Simulation summary

Formula  Symmetry  Case  Theory  Atomic volume [Å^3/atom]  experiment
TiSi2O6  C222, orthorhombic  under 2 GPa pressure  rev-vdW-DF2  15.5  -
Mg3Cd3S5Se  P3m1, trigonal  -  SevenNet-l3i5 (machine-learned potential)  25.3  -
silver indium sulfide (AgInS2)  Fdd2, orthorhombic  -  r2SCAN  24.6  AgInS2 (R-3m): volume 19.76 Å³/atom (diffraction)
In2GaAlN4  Pm, monoclinic  -  PET-OMat-S (machine-learned potential)  13.6  -
MgZnO2  P3m1  -  MACE-MPA-0 (machine-learned potential)  12.3  -
InBAlAs3  Imm2, orthorhombic  -  PET-OMAD-S (machine-learned potential)  21.1  -
zinc (Zn)  Fm-3m, cubic  -  PBE  15.1  Zn (P63/mmc): volume 15.21 Å³/atom (diffraction)
Ni3In2Sb2  C2/m, monoclinic  biaxial ε∥ = +3%, (001) plane  PET-OMat-S (machine-learned potential)  19.1  -